First-principles data

Measurements on GaAsO4 (P3121) find a volume of 13.61 Å³/atom (173 K, diffraction). With CHGNet 0.3.0+D3(BJ) (machine-learned potential), we obtain for monoclinic GaAsO$_{4}$ [C2/m, monoclinic] (remark: doubtful: it relaxed to a cell whose proportions differ from the given one's by over 8%) a volume of 11.4 Å³ per atom.